| formula | space group | case | functional | remark | result | observed |
|---|---|---|---|---|---|---|
| HgCd2SSe2 | Cm | - | PET-OMat-S+D3(BJ) (machine-learned potential) | - | lowest optical phonon frequency at Γ (imaginary shown as negative) 25.26 1/cm | - |
| NiAs-type TiSb | P63/mmc | - | r²SCAN | - | cell volume per atom 22.0 Å^3/atom | volume 22.91 Å³/atom (diffraction) |
| MnAu5 | Cmmm | - | GGA-PBEsol | - | polycrystalline longitudinal sound velocity 3.424 km/s; isotropic aggregate V_S 1.327 km/s; θ_D from elastic constants 175.7 K | - |
| Ti2AlN | P63/mmc | +1.5% biaxial strain in the (11-20) plane | r²SCAN | - | near-Fermi-level density of states (DOS, window half-width ≈ 0.2 eV) 0.466 states/eV per atom; E(ε) − E(0) 6.585 meV/atom; mean in-plane normal stress in the tension-positive convention 5.359 GPa | - |
| ordered SnSe0.25S0.75 | Pm | ε_biax = -3.6% in the (010) plane, all other strains zero | HSE | - | computed electronic band gap 0.56 eV | SnSe0.25S0.75 (alloy, orthorhombic, Pnma): smallest direct gap 1.2 eV (film, UV-Vis transmission) |
| ordered MoS0.5Se1.5 | Cm | - | r2SCAN+rVV10 | - | cell volume per atom 20.9 Å^3/atom | - |
| Tl2TiFCl4 | P4/mmm | - | SevenNet-l3i5 (machine-learned potential) | without LO-TO splitting | highest Γ-point phonon frequency 408 1/cm | - |
| Ta4IrCu3 | Pmmm | +2.25% [010] uniaxial strain | SG4 | - | near-Fermi-level density of states (DOS, window half-width ≈ 0.2 eV) 0.733 states/eV per atom; E(ε) − E(0) 2.355 meV/atom; uniaxial stress σ (positive in tension) 2.553 GPa | - |
| TiIrGe | Pnma | - | LDA+SOC | - | near-Fermi-level density of states (DOS, window half-width ≈ 0.4 eV) 0.700 states/eV per atom | - |
| SnHBr3 | P63 | - | r2SCAN+D3(BJ) | - | crystallographic density D_x 3.736 g/cm3; average nearest-neighbor distance ⟨d_NN⟩ 2.160 Å; a 7.706 Å; lattice parameter c 6.213 Å; average first-shell bond length around the Sn site 1.690 Å | - |
| Mg2Pt9Ir | P4/mmm | - | r2SCAN+rVV10 | - | ΔE_f -0.38 eV per atom | - |
| Co3Ni5Ge4 | P3m1 | - | GGA-PBEsol | - | cell volume per atom 11.3 Å^3/atom | - |
| UAs | P63/mmc | initial structure: wurtzite | GGA-PBEsol | - | total magnetic moment per atom 1.39 μB per atom | - |
| hexagonal beta-CuCNS | - | - | GGA-PBEsol | - | lowest optical phonon frequency at Γ (imaginary shown as negative) 17.77 1/cm; mean clamped-ion dielectric constant 4.984; static refractive index n(0) averaged over directions 2.232; refractive index difference n_e − n_o 0.590 | - |
| PtPd3Ge4 | Pm | - | SOGGA11 | - | computed electronic band gap 0.00 eV | - |
| Rb3TcO4 | I-42m | uniaxial ε_[100] = +2%, ε_⊥ = 0 | HSE | - | average electron effective mass 1.47 m_e | - |